Calculated properties

Task: estimate the Stillinger-Weber (force field) result for tetragonal Hg4S2SeTe in I-4.
Answer: B0 56 GPa

Task: estimate the PBEsol result for trigonal InGa2N2As in P3m1.
Answer: lowest ω_opt(Γ) (< 0 if imaginary) 56.64 cm-1

Q: What does r2SCAN give for monoclinic MgGa2S2Te2 in C2?
A: The cell volume per atom is 27.3 A^3/atom.

Task: estimate the PBEsol result for rhombohedral CdLa2SiO6 in R-3 (cell parameters taken from MgLa2SiO6).
Answer: static εr 21.7

Task: estimate the r2SCAN result for tetragonal BaAgSeF in P4/nmm (uniaxial strain ε = +1% along [100]) (remark: without LO-TO splitting).
Answer: maximum zone-center phonon frequency (no LO-TO splitting) 266 cm-1

Q: What does LDA give for hexagonal MoP (remark: without LO-TO splitting)?
A: The maximum zone-center phonon frequency (no LO-TO splitting) is 422 cm-1.
As measured, it has a highest zone-centre phonon of 409 cm⁻¹ (single crystal, Raman at room temperature).

Task: estimate the r2SCAN result for ScRhTe in F-43m.
Answer: cell volume per atom 20.6 A^3/atom

Q: What does HSE06 give for rhombohedral RhPt in R-3m (remark: doubtful: it includes the strain energy of another functional's geometry)?
A: The ΔE relative to P4/mmm is 2.92 meV/atom.

Task: estimate the HSE06+D3(BJ) result for triclinic ScPS4 in P-1.
Answer: computed band gap 2.65 eV

Q: What does r2SCAN give for TiPt6Pd in P4/mmm (-1% biaxial strain in the (001) plane)?
A: The strain perpendicular to the (001) plane is 1.214 %.

Q: What does optB86b-vdW give for Ba4SnSiO8 in Pm (remark: doubtful)?
A: The harmonic average of the effective mass of holes over crystal directions is 4.899 mₑ.

Q: What does AM05 give for hexagonal Ta2WReP4 in P-6m2 (remark: doubtful: it includes the strain energy of another functional's geometry)?
A: The E_form is -0.66 eV per atom.

Task: estimate the HSE06+D3(BJ) result for orthorhombic SbN2F5 in Immm.
Answer: lowest ω_opt(Γ) (< 0 if imaginary) 41.90 cm-1

Q: What does PET-OMAD-S (machine-learned potential) give for rhombohedral ordered AlP0.5Sb0.5 in R-3m?
A: The cell volume per atom is 19.2 A^3/atom.

Task: estimate the r2SCAN result for In2Au4PBi in I4/mmm.
Answer: B0 83 GPa

Q: What does r2SCAN+rVV10 give for tetragonal YRu2P2 in I4/mmm?
A: The near-Fermi-level density of states (DOS, window half-width ≈ 0.2 eV) is 0.350 states/eV per atom.

Task: estimate the LDA result for orthorhombic Mo2RhNi in Pmmm.
Answer: E_form -0.11 eV per atom

Task: estimate the MACE-MPA-0 (machine-learned potential) result for orthorhombic BaCdAu2Zn in F222.
Answer: largest normal-mode wavenumber at the simulation cell's Brillouin-zone center 126.9 cm-1

Q: What does SG4 give for tetragonal CsRbLi2S2 in P4mm?
A: The me* is 0.32 mₑ.

Task: estimate the r2SCAN+D3(BJ)-ATM result for tetragonal TiPd2Cd in P4/mmm.
Answer: near-Fermi-level density of states (DOS, window half-width ≈ 0.2 eV) 0.724 states/eV per atom and average electron speed at the Fermi level 3.634 10⁵ m/s

Q: What does r2SCAN give for tetragonal Zr4V4Sn3Ge in I4mm?
A: The near-Fermi-level density of states (DOS, window half-width ≈ 0.4 eV) is 0.534 states/eV per atom, the shear modulus (VRH average) is 37.30 GPa, the E_VRH is 102.3 GPa, the largest normal-mode wavenumber at the simulation cell's Brillouin-zone center is 284.2 cm-1, the energy of mixing ΔE_mix (reference states: ZrVSn and ZrVGe, both in space group P4/nmm) is 16.11 meV/atom and the Hill-averaged Poisson ratio is 0.372.

Task: estimate the PBEsol result for NbTi in Cmmm.
Answer: near-Fermi-level density of states (DOS, window half-width ≈ 0.2 eV) 1.663 states/eV per atom, average electron speed at the Fermi level 3.648 10⁵ m/s, orientationally averaged unscreened plasma frequency 6.754 eV and mean ρ0 × λ over crystal directions 4.830 10⁻¹⁶ Ω m²

Q: What does LDA give for Rb2LiBi in Cmcm (+2% biaxial strain in the (001) plane, other dimensions held)?
A: The strain-induced change in total energy is 2.920 meV/atom and the ⟨σ∥⟩ (tension positive) is 0.642 GPa.

Q: What does PBEsol give for Al3NAs2 in I-4m2 (+0.75% uniaxial strain along [110])?
A: The computed band gap is 0.25 eV.

Q: What does GW (G0W0@r2SCAN) give for monoclinic MgZnCd2Te4 in Cm (+1.5% biaxial strain parallel to (010))?
A: The computed band gap is 2.07 eV.

Task: estimate the HISS result for monoclinic MgSbSe2I in C2/m (uniaxial strain ε = -0.8% along [100]).
Answer: computed min. direct gap 2.177 eV

Q: What does r2SCAN+rVV10 give for tetragonal Sr2IrCoSi2 in P-4m2?
A: The near-Fermi-level density of states (DOS, window half-width ≈ 0.2 eV) is 0.493 states/eV per atom.

Task: estimate the r2SCAN result for tetragonal MgZn2O3 in I-4m2 (at a pressure of 8 GPa).
Answer: (V − V0)/V0 -4.946 %

Q: What does HSE06 give for rhombohedral AuCd in R-3m (remark: doubtful)?
A: The average electron speed at the Fermi level is 14.15 10⁵ m/s.

Task: estimate the r2SCAN result for monoclinic GaAlBiSb in Cc.
Answer: cell parameter a 8.848 Å, b 8.848 Å, cell length c 7.658 Å, density 5.800 g/cm3, mean nearest-neighbour distance 2.688 Å and β (conventional cell) 125.3 deg

Q: What does PBEsol give for orthorhombic TaWMo2P4 in Amm2?
A: The E_form is -0.77 eV per atom.

Task: estimate the PET-MAD-S 1.6 (machine-learned potential) result for monoclinic TaWMoP3 in Cm.
Answer: B0 202 GPa